Simulation summary

Within r2SCAN, orthorhombic InAl2P3 (100) [No. 44] is found to have a surface energy per unit area of 0.91 J m⁻².
diopside (CaMgSi2O6) [C2/c] was studied in time-dependent r2SCAN, where its position of the main maximum of −Im(1/ε) in TD-DFT equals 23.6 eV.
alpha-strontium disilicide was studied in r2SCAN, where its E_form equals -0.42 eV/atom. Experiment gives SrSi2 (I41/amd) a formation enthalpy of -120.9 kJ/mol (298 K, Knudsen effusion mass spectrometry and weight loss).
Within r2SCAN, tetragonal Mo2Si [No. 140] is found to have a calculated density of 8.44 g/cm^3, an energy above the convex hull of competing phases of 61 meV/atom, a cohesive energy of 5.62 eV/atom and a density of states at the Fermi energy of 0.72 per eV per atom.
Within strained cells' stresses (r2SCAN+rVV10), alpha-PbBiVO5 is found to have a longitudinal modulus C_L as entered in AMSET of 77 GPa.
Within r2SCAN, orthorhombic Hf3C2O (103) [No. 71] is found to have a surface energy per unit area of 1.83 J m⁻².
Within HSE06, CaCd4Te5 [I-4m2] (temperature: 300) is found to have a highest principal lattice thermal conductivity at 300 K from the Peierls–Boltzmann equation with the HSE06 hybrid functional of 3.19 W/m-K, a direction-averaged LTC in the isotopically pure limit at 300 K (phonon BTE at the HSE06 level) of 2.62 W/m-K, a fraction of the scattering of heat-carrying phonons arising from four-phonon (4ph) processes in an HSE06 Boltzmann transport calculation at 300 K of 23.2 %, a phonon mean free path at which the normalized cumulative κ_L reaches 0.5 (BTE with HSE06, T = 300 K) of 41.0 nm, an a-axis lattice thermal conductivity at 300 K (BTE, HSE06) of 3.19 W/m-K and a κ_L along b at 300 K (BTE, HSE06) of 3.19 W/m-K.
Within r2SCAN+rVV10, from the optical spectrum, tetragonal ThGeTe [No. 139] is found to have a Drude plasma frequency of 3.37 eV.
orthorhombic Sc3Ge2S [No. 71] was studied in r2SCAN, where its shear modulus equals 34 GPa and its elastic modulus equals 91 GPa.
Within r2SCAN+D4, with independent particles, 1T-titanium ditelluride [No. 164] is found to have a k (film, λ = 248 nm) of 1.89 and an index of refraction of the film at 248 nm of 1.55.
Within BSE on r2SCAN, rhombohedral ZnGaPS [No. 160] is found to have a linear dichroism in S K-edge XAS of 0.17 Mb and a BSE depth of the lowest-energy S K-edge XAS peak below the CBM of -0.7 eV.
Within r2SCAN, C14 Laves phase DyMg2 [P63/mmc] (remark: 4f moments left out) is found to have a net magnetization of 0.00 μB per atom.